formula  space group  system  experimental value  theory  result
hexagonal TaMo2CN2  P-6m2, #187  -  -  PBEsol  D_calc 11.18 g/cm^3; ⟨dNN⟩ 2.181 Å; unit-cell parameter a 2.893 Å; c 8.456 Å; mean distance d_avg of the 6 nearest atoms from the Mo site 2.179 Å
rock salt strontia  Fm-3m, #225  +2.25% biaxial strain parallel to (001)  unstrained SrO (Fm-3m): density 5.02 g/cm³  PBEsol  D_calc 4.952 g/cm^3; ⟨dNN⟩ 2.533 Å; shortest center-to-vertex distance in the O coordination polyhedron 2.533 Å; maximum first-shell O–neighbour separation r_max 2.619 Å; lattice strain perpendicular to the (001) planes -1.129 %
tetragonal LuBi2O4Br  P4/mmm, #123  -  a = 3.841, c = 9.12 Å (diffraction)  PBEsol  D_calc 9.150 g/cm^3; ⟨dNN⟩ 2.389 Å; unit-cell parameter a 3.839 Å; c 9.073 Å; mean distance d_avg of the 20 nearest atoms from the Br site 3.626 Å
zinc blende ZnSe  F-43m, #216  +2% biaxial strain parallel to (001)  unstrained ZnSe (F-43m): density 5.3 g/cm³ (polycrystal, hot-pressed)  PBEsol  D_calc 5.293 g/cm^3; ⟨dNN⟩ 2.451 Å; shortest center-to-vertex distance in the Zn coordination polyhedron 2.451 Å; maximum first-shell Zn–neighbour separation r_max 2.451 Å; lattice strain perpendicular to the (001) planes -2.436 %
zinc-blende GaSb  F-43m  +2.4% biaxial strain in the (001) plane  unstrained GaSb (sphalerite, F-43m): density 5.619 g/cm³  PBEsol  D_calc 5.436 g/cm^3; ⟨dNN⟩ 2.669 Å; shortest center-to-vertex distance in the Sb coordination polyhedron 2.669 Å; maximum first-shell Sb–neighbour separation r_max 2.669 Å; lattice strain perpendicular to the (001) planes -2.255 %
rhombohedral ordered Sc0.5Ga0.5N  R-3m, #166  -  -  PBEsol  D_calc 5.765 g/cm^3; ⟨dNN⟩ 2.162 Å; unit-cell parameter a 3.106 Å; c 14.76 Å; mean distance d_avg of the 6 nearest atoms from the Ga site 2.150 Å
BaRh2  Fd-3m  -  a = 7.852 Å (C15)  PBEsol  D_calc 9.748 g/cm^3; ⟨dNN⟩ 2.902 Å; unit-cell parameter a 7.762 Å; mean distance d_avg of the 6 nearest atoms from the Rh site 2.744 Å
cubic Ba2MgWS6  Fm-3m, #225  -  -  r2SCAN  D_calc 4.826 g/cm^3; ⟨dNN⟩ 2.601 Å; unit-cell parameter a 9.759 Å; mean distance d_avg of the 2 nearest atoms from the S site 2.440 Å